Simulation summary

At the LDA level, a neutral Ni-on-Si antisite defect (Ni_Si) (next to 2 Co, 2 Ni, 4 Si and 2 Ti) in Ni3CoTi2Si6 [Amm2, #38] (24-atom cell, from the pure elements) (remark: doubtful: it includes the strain energy of another functional's geometry) shows a formation energy of 1.3 eV.

According to PBEsol+D3(BJ), AlBAs2 [P-4m2, #115] (remark: doubtful: it includes the strain energy of another functional's geometry) has an energy of mixing from BAs and AlAs in the F-43m structure of 216.0 meV/atom.

According to GGA-PBEsol, Hf2MoC3 [P63mc, #186] (remark: doubtful: the average over energy may be far from the value at the Fermi level itself, and can even change the other way) has a density of states within about 0.4 eV of the Fermi level of 0.657 states/eV per atom.

At the LDA level, substitutional P on the Se site (P_Se) in ordered Mg0.5Cd0.5Se0.25Te0.75 [Amm2, #38] (1 in 4) (remark: doubtful: it includes the strain energy of another functional's geometry) shows a substitution energy of 2.2 eV.

At the GGA-PBEsol level, the Cd2AsI (11-20) surface [R3m, #160] (6.7 Å film) shows an electron affinity of 3.9 eV.

At the PBE+D3(BJ) level, a 2D sheet of beta-InSe (1 layer) shows an electron affinity of 4.3 eV. In experiments on InSe (layered, R3m), the electron affinity is 4.45 eV (few layers).

According to WC, the Cu (110) surface (5.0 Å film) (remark: doubtful) has a density of states within about 0.2 eV of the Fermi level of 0.375 states/eV per atom.

According to GGA-PBEsol, the (110) surface of RuCoAl2 [P4/mmm] (8.2 Å film) has a mean distance to the nearest neighbour of 2.465 Å, a distance between the film's outermost nuclei of 6.252 Å and a shortest distance between two atoms of 2.397 Å.

At the GGA-PBEsol level, GaAs shows a volume of 23 Å³/atom. Measurements on it find a volume of 22.59 Å³/atom (diffraction).

According to LDA, a 2D sheet of WS2 has an electron affinity of 4.1 eV.

According to WC, substitutional N on the O site (N_O) (next to 1 Hf, 1 Ti and 1 V) in VTiHf2O8 [Cm, #8] (6.25% N) has a net spin moment of the cell of 1 μB and a largest spin moment on one atom of 0.745 μB.

At the LDA level, a 2D sheet of ordered Mo0.75W0.25Te2 shows an electron affinity of 3.9 eV.

According to LDA, CdNb3 [Pm-3n, #223] has a density of states within about 0.4 eV of the Fermi level of 1.282 states/eV per atom.

At the GGA-PBEsol level, Ca4PSbO [I4mm, #107] shows an elastic constant C13 of 27.98 GPa, an elastic constant C33 of 93.59 GPa and an elastic constant C44 of 34.53 GPa.

At the GGA-PBEsol level, the alpha-WP2 (100) surface (14.8 Å film) shows a mean distance to the nearest neighbour of 2.399 Å, a distance between the film's outermost nuclei of 13.13 Å and a shortest distance between two atoms of 2.204 Å.

According to SevenNet-l3i5 (machine-learned potential), Na3HF2 [C2/m, #12] has a formation energy of -1.9 eV/atom.

At the r²SCAN level, TaWO4 [P-421m] shows a density of states within about 0.4 eV of the Fermi level of 0.338 states/eV per atom.

At the GGA-PBEsol level, ordered Sn0.5Ge0.5O2 [I-4m2, #119] shows a volume of 12 Å³/atom.

At the SevenNet-0+D3(BJ) (machine-learned potential) level, substitutional N on the O site (N_O) (site 1 of 2) in ZnMg2O3 [Immm, #71] (1 in 15) shows a substitution energy of 4.5 eV.

At the GGA-PBE level, a neutral As-on-Sb antisite (site 2 of 2) in Ga3As2Sb [P3m1] (36-atom cell, from the pure elements) shows a formation energy of -0.5 eV.

At the GGA-PBE level, the SnPbS2 (10-10) surface [R-3m, #166] (6.0 Å film) shows a surface energy of 0.3 J/m2.

At the PBE+D4 level, GaAl3In8P12 [P1, #1] (remark: doubtful: it includes the strain energy of another functional's geometry) shows a formation energy of -0.3 eV/atom.

At the GGA-PBEsol level, the Al3As2Sb (100) surface [I-4m2, #119] (8.3 Å film) shows an ionization potential of 4.9 eV.

According to GGA-PBEsol, Ga4PAs2Sb [Pmm2] (remark: doubtful: the gap is so narrow that the bands may be inverted) has an electron effective mass of 0.03 m_e.

At the GGA-PBE level, ordered CuIn0.5Ga0.5O2 [P-6m2, #187] shows a lattice constant a of 3.186 Å and a lattice constant c of 23.29 Å.

At the HSE06@PBE level, alpha-AlCaF5 [C2/c, #15] shows a calculated widest gap near the Fermi level of 9.475 eV and a calculated gap between filled and empty levels of 9.475 eV.

According to r²SCAN+D3(BJ), ordered CdTe0.5Se0.5 [P-4m2, #115] has a calculated band gap of 1.0 eV.

At the PET-OMat-S (machine-learned potential) level, Hf3As2S3 [P-62m] shows a shear modulus (Hill average) of 36.56 GPa, a Young's modulus (Hill average) of 97.33 GPa, an elastic constant C11 of 221.3 GPa, an elastic constant C12 of 103.5 GPa, an elastic constant C13 of 29.90 GPa and an elastic constant C33 of 142.2 GPa.

At the PBE+D3(BJ) level, a sheet of AgGaBr4 [C2/m] (1 layer) shows a mean distance to the nearest neighbour of 2.597 Å, a height between the outermost atoms of 3.029 Å, a lattice constant a of 3.821 Å and a lattice constant b of 6.941 Å.

At the GGA-PBE level, the (010) surface of Mg3CdO4 [C2/m] (4.6 Å film) shows a mean distance to the nearest neighbour of 2.102 Å, a distance between the film's outermost nuclei of 3.339 Å and a shortest distance between two atoms of 1.996 Å.

At the r²SCAN level, substitutional Mo on the Ta site (Mo_Ta) in cubic Laves phase Co2Ta (25% Mo) (remark: doubtful) shows a net spin moment of the cell of 13.28 μB.

According to GGA-PBE, Sb2SeTe2 [P1] has a lattice constant a of 4.246 Å, a lattice constant b of 7.355 Å and a lattice constant c of 10.72 Å.